Simulation summary

Mn3O2F4 (P42/mnm)
functional: harmonic phonons (r2SCAN, with PBEsol+U's Born charges)
softest optical mode frequency at the Γ point (r2SCAN, negative for an unstable mode): 70 cm^-1
highest q = 0 phonon frequency from the analytic part of the r2SCAN dynamical matrix: 679 cm^-1
lowest phonon frequency at cell-doubling wave vectors from r2SCAN (negative values denote imaginary modes): 56 cm^-1
largest imaginary phonon frequency (r2SCAN, given as negative, 0 if none): 0 cm^-1
maximum phonon wavenumber at the r2SCAN level: 689 cm^-1
avg. phonon freq. (DFT, r2SCAN): 307 cm^-1

tetragonal Nb<sub>5</sub>Ge<sub>3</sub>
functional: r2SCAN
bulk elastic modulus: 190 GPa

Y<sub>4</sub>P<sub>3</sub> (R-3m)
functional: r2SCAN
phonon-limited resistivity at 300 K along the most conductive direction (r2SCAN, with any spin-orbit correction): 21.89 μΩ·cm

BeGeP<sub>2</sub> (I-42d)
functional: r2SCANh
calculated minimum direct band gap: 2.00 eV
calculated energy gap including spin-orbit interaction: 1.61 eV
theoretical density: 3.43 g/cm³
decomposition energy ΔE<sub>d</sub> (compound minus competing phases): -42 meV atom⁻¹

Ta2Fe3Ga (P63/mmc), (11-23) surface
functional: r2SCAN
surface energy: 2.8 J/m²

ZnGe(PO4)2 (P3221)
functional: r2SCAN+rVV10
theoretical density: 3.65 g/cm³
decomposition energy ΔE<sub>d</sub> (compound minus competing phases): 53 meV atom⁻¹
cohesive energy of the solid: 5.11 eV atom⁻¹

YPaTe4 (R-3m)
functional: r2SCANh
calculated E<sub>gap</sub>: 1.1 eV

HfMoN2 (Pnma), (110) surface
functional: r2SCAN
surface energy: 2.1 J/m²

Co2FeGa (Fm-3m)
functional: r2SCAN, with independent particles
193 nm k value of the film: 1.54
refractive index n of the film at 193 nm: 1.71
film thickness required to reach an optical density of 3 at 193 nm: 70 nm

(11-23)-oriented Ag<sub>15</sub>Sr<sub>2</sub>Na<sub>2</sub> surface (R-3m)
functional: r2SCAN
surface energy: 0.8 J/m²

Ac4GeSe3 (R-3m)
functional: r2SCAN, from the Fermi surface
⟨ħω_p⟩: 3.05 eV

TiCuAgTe<sub>3</sub> (C2/m)
functional: r2SCAN
heat of formation: -0.4 eV atom⁻¹

In<sub>3</sub>Se<sub>4</sub> (R-3m)
functional: PBEsol
modulus of rigidity (G): 17 GPa
E-modulus: 44 GPa

SnPbS<sub>2</sub> (Pmc2<sub>1</sub>)
functional: AMSET without the carriers' screening of phonons (r2SCAN's bands fitted to HSE06's, with spin-orbit coupling)
POP share of the total hole scattering rate at 600 K (pure crystal): 95 %
best-to-worst-axis S²σ ratio at 600 K from AMSET, at the hole concentration that maximises the best-axis S²σ: 8.2
maximum p-type power factor along the best axis at 600 K from AMSET: 9.9 μW/(cm K²)
hole conductivity σ<sub>p</sub> from AMSET (10¹⁹ holes/cm³, 600 K): 38 S/cm
μ<sub>h</sub> (p = 10¹⁹ cm⁻³, 600 K, AMSET): 23 cm²/(V s)

HgTeO<sub>3</sub> (P-1)
functional: r2SCANh
remark: without LO-TO splitting
highest-frequency Γ mode without LO–TO splitting: 749 cm^-1

ZnH<sub>2</sub>Se<sub>2</sub>O<sub>8</sub> (P2<sub>1</sub>/c)
functional: r2SCAN+rVV10
mean atomic volume: 12 Å³ per atom
experiment: volume 12.20 Å³/atom (diffraction)